Calculations on HfSiO₄ (I4₁/amd, #141) with r²SCAN (remark: without LO-TO splitting) yield a top optical phonon of 1026 cm⁻¹. Experimentally, it has a highest zone-centre phonon of 1018 cm⁻¹ (Raman spectroscopy).
Calculations on Ba2In3Ge (R-3m) with HSE06 (remark: without LO-TO splitting) yield a top optical phonon of 154 cm⁻¹.
With PBEsol, we obtain for MoP (P6₃/mmc, #194) (remark: without LO-TO splitting) a top optical phonon of 461 cm⁻¹. In experiments on MoP (P-6m2), the highest zone-centre phonon is 409 cm⁻¹ (single crystal, Raman at room temperature).
With MACE-MPA-0 (machine-learned potential), we obtain for Hf₃TiIn (Imm2, #44) (+3% [100] uniaxial strain, lateral dimensions fixed) (remark: without LO-TO splitting) a top optical phonon of 159 cm⁻¹.
With r²SCAN, we obtain for MgInAlTe₄ (I4̄, #82) (remark: without LO-TO splitting) a top optical phonon of 319 cm⁻¹.
With PET-OMat-S (machine-learned potential), we obtain for BaCdSn₂Se₄ (C2/m, #12) (at the lattice parameters of PbCdSn₂Se₄) (remark: without LO-TO splitting) a top optical phonon of 162 cm⁻¹.
Calculations on ZrSSe (P3̄m1, #164) with rVV10 (remark: without LO-TO splitting) yield a top optical phonon of 312 cm⁻¹.
Calculations on BaHfSb₂O₈ (C2/m, #12) with r²SCAN (remark: without LO-TO splitting) yield a top optical phonon of 861 cm⁻¹.
With r²SCAN, we obtain for CsCl-type TiCo (+3% (110) biaxial strain) (remark: without LO-TO splitting) a top optical phonon of 243 cm⁻¹.
Calculations on Hf₂V₃Pt (R3̄m, #166) (+0.75% uniaxial deformation along [0001]) with HSE06 (remark: without LO-TO splitting) yield a top optical phonon of 316 cm⁻¹.
Calculations on Li2SnGeSe3S (Cm) with r²SCAN (remark: without LO-TO splitting) yield a top optical phonon of 357 cm⁻¹.
With r²SCAN, we obtain for YPdMgGe₂ (I4̄m2, #119) (remark: without LO-TO splitting) a top optical phonon of 309 cm⁻¹.
Calculations on RuPt (R3̄m, #166) with PBEsol (remark: without LO-TO splitting) yield a top optical phonon of 272 cm⁻¹.
With LDA, we obtain for XeBr₂ (I4/mmm, #139) (remark: without LO-TO splitting) a top optical phonon of 275 cm⁻¹.
Calculations on SrSn₂N₂ (R3̄m, #166) with LDA (remark: doubtful: it relaxed to a cell whose proportions differ from the given one's by over 8%; without LO-TO splitting) yield a top optical phonon of 502 cm⁻¹.
With PBEsol, we obtain for ZrTiMoPd (F4̄3m, #216) (remark: without LO-TO splitting) a top optical phonon of 235 cm⁻¹.
With PET-OMAD-S (machine-learned potential), we obtain for YTiGe (P4/nmm, #129) (at the lattice parameters of YZrGe) (remark: without LO-TO splitting) a top optical phonon of 236 cm⁻¹.
Calculations on NaKZnS₂ (P3m1, #156) with PBEsol (remark: without LO-TO splitting) yield a top optical phonon of 330 cm⁻¹.
With HSE06, we obtain for Nb₂PtAl₃ (Cmmm, #65) (+1% (001) biaxial strain) (remark: without LO-TO splitting) a top optical phonon of 344 cm⁻¹.
With HSE06, we obtain for ordered EuCuSi₀.₅Ge₀.₅ (P6̄m2, #187) (remark: doubtful: it relaxed to a cell whose proportions differ from the given one's by over 8%; without LO-TO splitting) a top optical phonon of 281 cm⁻¹.
With PBEsol, we obtain for MgZn₂S₂Se (P3m1, #156) (-0.5% (0001) biaxial strain) (remark: without LO-TO splitting) a top optical phonon of 359 cm⁻¹.
With r²SCAN, we obtain for SrCa3O4 (Pm-3m) (+2% biaxial strain in the (001) plane) (remark: without LO-TO splitting) a top optical phonon of 420 cm⁻¹.
With r²SCAN, we obtain for HfTi₅C₃ (P31m, #157) (remark: without LO-TO splitting) a top optical phonon of 665 cm⁻¹.
With r²SCAN, we obtain for RbO₃Cl (R3m, #160) (remark: without LO-TO splitting) a top optical phonon of 911 cm⁻¹.